First-principles data

[PBE] rock-salt MoN: mean atomic volume = 10.2 Å³/atom [experimental value: MoN (P63mc): volume = 10.01 Å³/atom (diffraction)]
[PBE] PtAgCuAl [Pmmm], +1.2% uniaxial strain along [001]: mean atomic volume = 14.9 Å³/atom
[MS2] beta-Ge3N4 [P6_3/m, hexagonal]: mean atomic volume = 12.7 Å³/atom
[MACE-MPA-0 (machine-learned potential)] Cu2CN2 [I4/mmm, tetragonal]: mean atomic volume = 12.3 Å³/atom
[PBE] Cu3Au-type Pt3Zn: mean atomic volume = 15.2 Å³/atom [experimental value: volume = 14.75 Å³/atom (diffraction)]
[PBEsol] Sr3AsSb [Pm-3m], at 0.5 GPa: mean atomic volume = 37.6 Å³/atom
[PET-OMat-S (machine-learned potential)] Ba2AlTaO6 [P4/mmm], +2% biaxial strain in the (100) plane: mean atomic volume = 13.6 Å³/atom
[PBEsol] ordered Ga0.5Al1.5O3 [Pm, monoclinic]: mean atomic volume = 13.9 Å³/atom
[PET-OMAD-S+D3(BJ) (machine-learned potential)] Mo3SnS5Se3 [P3m1, trigonal], -3% uniaxial strain along [11-20]: mean atomic volume = 17.8 Å³/atom
[MACE-MPA-0 (machine-learned potential)] ordered Ba1.5Sr0.5OBr2 [Cm, monoclinic]: mean atomic volume = 32.1 Å³/atom
[PBEsol] CrAl3 [Pm-3m]: mean atomic volume = 14.5 Å³/atom
[PBE] RuPd2NiSi4 [Pm, monoclinic]: mean atomic volume = 14.0 Å³/atom
[SevenNet-0 (machine-learned potential)] LiHS [Pmc21]: mean atomic volume = 16.1 Å³/atom [experimental value: volume = 15.81 Å³/atom (diffraction)]
[PET-OMat-S+D3(BJ) (machine-learned potential)] ScSbSe3 [Cm, monoclinic], at 1 GPa: mean atomic volume = 23.0 Å³/atom
[PET-MAD-S 1.6 (machine-learned potential)] NbW2Mo3 [Cmm2, orthorhombic], -3% biaxial strain in the (010) plane: mean atomic volume = 15.6 Å³/atom
[PBE] B1 ZrN: mean atomic volume = 12.2 Å³/atom [experimental value: volume = 11.99 Å³/atom (diffraction)]
[LDA] zinc-blende BeSe, +1% uniaxial strain along [110]: mean atomic volume = 16.6 Å³/atom
[vdW-DF-cx] ordered PbGe0.5Si0.5 [C2/m, monoclinic]: mean atomic volume = 31.2 Å³/atom
[PET-OMat-S (machine-learned potential)] YPtBi [F-43m, cubic], -1.5% biaxial strain in the (111) plane: mean atomic volume = 25.1 Å³/atom
[rev-vdW-DF2] 2H-WTe2: mean atomic volume = 25.5 Å³/atom
[PET-OMAD-S (machine-learned potential)] Mg3CdO4 [Pm-3m]: mean atomic volume = 10.6 Å³/atom
[r²SCAN] KLiSnN2 [P-4m2, tetragonal]: mean atomic volume = 17.1 Å³/atom
[MACE-MPA-0 (machine-learned potential)] ordered InSb0.75P0.25 [P-43m, cubic]: mean atomic volume = 33.5 Å³/atom
[SevenNet-l3i5 (machine-learned potential)] Sc5InN6 [C2/m, monoclinic], +0.5% biaxial strain in the (001) plane: mean atomic volume = 11.9 Å³/atom
[PBEsol] KLaHf2O6 [Amm2, orthorhombic]: mean atomic volume = 13.6 Å³/atom
[r²SCAN] Zn6SSe5 [Cm, monoclinic]: mean atomic volume = 22.2 Å³/atom
[PBEsol] ordered W0.75Mo0.25Si2 [C2/m, monoclinic]: mean atomic volume = 13.4 Å³/atom
[SevenNet-l3i5 (machine-learned potential)] Os2P2NCl [Pc, monoclinic]: mean atomic volume = 14.5 Å³/atom
[PBE] face-centered cubic Au: mean atomic volume = 17.9 Å³/atom [experimental value: volume = 16.88 Å³/atom (293 K, diffraction)]
[PBEsol] K2TaVO6 [Fm-3m]: mean atomic volume = 11.7 Å³/atom
[PBEsol] RuNiCuAl [P4mm], +2% uniaxial strain along [001]: mean atomic volume = 12.1 Å³/atom
[EAM (force field)] B2 PdAl [Pm-3m, cubic]: mean atomic volume = 16.1 Å³/atom